monoclinic RbCrCl3 in C2/m, monoclinic
functional: r²SCAN
volume per atom: 27 Å3/atom

YAl2As in P4/mmm
functional: r²SCAN
magnetization M: 0.0 Bohr magnetons per atom

hexagonal actinium trifluoride in P6_3/m, hexagonal
functional: r²SCAN+rVV10
modulus of elasticity in shear: 17 GPa
Young's modulus: 46 GPa

orthorhombic CrSi2O5 in Imma, orthorhombic
functional: r²SCAN+U
volume per atom: 14 Å3/atom

orthorhombic K4Te2(CO3) in Pmmn, orthorhombic
functional: r²SCAN
ρ: 3.03 g/cm^3
E_compound − E_competing phases: 104 meV/atom
E_coh: 3.86 eV per atom

orthorhombic Ba3CaBiI5 in Cmmm, orthorhombic
functional: vdW-DF-cx
ρ: 4.47 g/cm^3
E_compound − E_competing phases: 102 meV/atom

orthorhombic CeNi2Al5 in Immm, orthorhombic
functional: r²SCAN
site magnetic moment (max.): 0.90 μB
saturation magnetisation μ_0M_s: 0.00 T
spin polarization ratio at the Fermi energy (absolute value): 0.0 %
energy of the lowest non-ferromagnetic order relative to the ferromagnetic state: -7 meV per magnetic atom

orthorhombic CsNaPtP2 in Cmcm, orthorhombic
functional: r²SCAN+rVV10
volume per atom: 25 Å3/atom

tetragonal LiBeAs in P4/nmm, tetragonal
functional: HSE06
computed smallest valence-to-conduction band separation at the same k-point: 1.92 eV

orthorhombic TlAgSe in Pnma, orthorhombic
functional: PBE
ΔHf: -0.2 eV per atom
measured: formation enthalpy = -74.3 kJ/mol (298 K, EMF)

antiperovskite Ca3BiN
functional: HSE06
volume per atom: 23 Å3/atom
measured: volume = 23.36 Å³/atom (diffraction)

tetragonal EuTaWO6 in P4mm, tetragonal
functional: r²SCAN
ΔHf: -2.9 eV per atom

rhombohedral LiLuTe2 in R-3m, rhombohedral
functional: HSE06
magnetization M: 0.0 Bohr magnetons per atom

Hf2(CN2)N2 in Immm
functional: r²SCAN+rVV10
volume per atom: 15 Å3/atom

hexagonal CsTaTe3 in P6_3/mmc, hexagonal
functional: PBE
volume per atom: 38 Å3/atom

LiBaSrPt3 in R3m
functional: rev-vdW-DF2
ΔHf: -0.8 eV per atom

EuSiO3 in Pm-3m
functional: r²SCAN
ΔHf: -2.9 eV per atom

trigonal Ba3Zn3(TeO6)(PO4)2 in P321, trigonal
functional: HSE06
computed bandgap: 5.0 eV

orthorhombic ordered K0.4Li0.6I in Immm, orthorhombic
functional: r²SCAN+rVV10
volume per atom: 35 Å3/atom

monoclinic SrTi(PO4)2 in C2/m, monoclinic
functional: r²SCAN
volume per atom: 13 Å3/atom
measured: SrTi(PO4)2 (C2/c): volume = 12.90 Å³/atom (293 K, diffraction)

orthorhombic Y3Co2Ge3 in Cmcm, orthorhombic
functional: r²SCAN
site magnetic moment (max.): 1.32 μB
saturation magnetisation μ_0M_s: 0.00 T
spin polarization ratio at the Fermi energy (absolute value): 0.0 %
energy of the lowest non-ferromagnetic order relative to the ferromagnetic state: -5 meV per magnetic atom

Ta3Mo2C4 in P-3m1, no spin
functional: r²SCAN
computed bandgap: 0.0 eV

hexagonal BaPt6B4 in P6/mmm, hexagonal
functional: r²SCAN
ΔHf: -0.4 eV per atom

monoclinic CoCrO(AsO4) in C2/c, monoclinic
functional: r²SCAN+U
ρ: 4.76 g/cm^3